formula & space group & system & functional & remark & result & measured \\
\hline
gray antimony (Sb) & - & (11$\bar{2}$0) face, 6.5 Å film & PBEsol & - & average nearest-neighbour interatomic distance 2.791 Å; slab thickness between the outermost nuclei 4.080 Å; separation of the closest pair of atoms 2.694 Å & - \\
TaNbC2 & P-6m2 & (11-20) surface, 4.7 Å film & PBE & - & work function Φ 4.15 eV & - \\
double perovskite ReLiSr$_2$O$_6$ & Fm$\bar{3}$m, #225 & - & PBE & doubtful & hole effective mass m$_h$* harmonically averaged over directions 1.654 m0 & - \\
Ti$_2$ZrBa$_3$O$_9$ & Amm2, #38 & neutral Zr antisite on the Ti site, 30-atom cell & r2SCAN & - & computed widest band gap in the vicinity of the Fermi level 2.867 eV; computed gap between the highest occupied and lowest unoccupied levels 2.867 eV & - \\
In$_6$Te$_3$Se$_2$S & P3m1, #156 & - & r²SCAN+D3(BJ) & - & formation energy per atom -0.54 eV atom⁻¹ & - \\
Sn$_3$Ge$_3$P$_5$N$_3$ & P$\bar{6}$, #174 & - & PBEsol & - & atomic volume 19.6 Å³ per atom & - \\
W$_3$Nb$_2$(110) slab & C2/m, #12 & 4.3 Å film & SevenNet-0 (machine-learned potential) & - & surface formation energy 3.09 J m⁻² & - \\
Mg6P2SbAs & C2/m & - & r2SCAN & doubtful: it includes the strain energy of another functional's geometry & formation energy per atom -0.55 eV atom⁻¹ & - \\
In$_2$K$_9$Cs$_3$As$_6$ & Pm, #6 & - & PET-OMat-S (machine-learned potential) & - & transverse sound velocity v$_t$ of the polycrystalline aggregate 1.278 km/s; Debye temperature from elastic constants 128.2 K & - \\
Au & I4/mmm & (001) surface, 10.1 Å film & WC+SOC & - & computed band gap 0.00 eV & bulk Au (Fm-3m): band gap 0 eV (a metal, no gap) \\
AlGa$_2$As$_2$Sb(100) slab & I$\bar{4}$m2, #119 & 8.4 Å film & vdW-DF-cx & - & electron affinity 3.86 eV & - \\
L11 AgPt(11$\bar{2}$0) slab & R$\bar{3}$m, #166 & 6.9 Å film & PBEsol & - & surface formation energy 1.83 J m⁻² & - \\
HfSSe & P3m1, #156 & isolated sheet, 3 layers & PET-OMat-S+D3(BJ) (machine-learned potential) & - & cleaving energy 0.43 J m⁻² & - \\
GeSb$_2$Se$_4$ & R3m, #160 & isolated sheet, 1 layer & vdW-DF-cx & doubtful & electron affinity 5.58 eV & - \\
layered alpha-AlLiO$_2$ & - & - & PBEsol & - & atomic volume 8.0 Å³ per atom & AlLiO2 (P41212): volume 10.52 Å³/atom (diffraction) \\
PbCsIClBr & Pmmm, #47 & - & PBEsol & - & atomic volume 41.4 Å³ per atom & - \\
TiFeBiPbO$_6$ & Imm2, #44 & - & BLYP & - & net magnetization 0.50 Bohr magnetons per atom & - \\
Ta$_2$TeSe$_2$S & P3m1, #156 & - & PBE+D3(BJ) & - & DOS within ~0.4 eV of E$_F$ 0.527 states/eV per atom; alloy formation enthalpy from the P3m1 parent compounds Ta$_2$Se$_3$S and Ta$_2$Te$_3$S 9.182 meV atom⁻¹ & - \\
Co$_2$Fe(0001) slab & P$\bar{3}$m1, #164 & 18.5 Å film & PBEsol & - & net magnetization 1.98 Bohr magnetons per atom & - \\
cinnabar-type HgTe(10$\bar{1}$0) slab & - & 14.3 Å film & HSE06@PBE & - & electron affinity 4.36 eV & HgTe (F-43m): electron affinity 5.5 eV \\
tetragonal WSi$_2$(110) slab & I4/mmm, #139 & 11.4 Å film & r2SCAN & - & work function Φ 4.26 eV & WSi2 (I4/mmm): work function 4.62 eV \\
CoNi2Al3 & P21/m & (010) surface, 6.0 Å film & PBEsol & - & average nearest-neighbour interatomic distance 2.419 Å; slab thickness between the outermost nuclei 4.284 Å; separation of the closest pair of atoms 2.368 Å & - \\
PtIr$_3$(010) slab & Pmmn, #59 & 5.8 Å film & PBEsol & - & average nearest-neighbour interatomic distance 2.656 Å; slab thickness between the outermost nuclei 3.787 Å; separation of the closest pair of atoms 2.630 Å & - \\
Ca$_3$SrO$_4$(010) slab & C2/m, #12 & 3.4 Å film & PBE+D3 & - & ionization potential 3.61 eV & - \\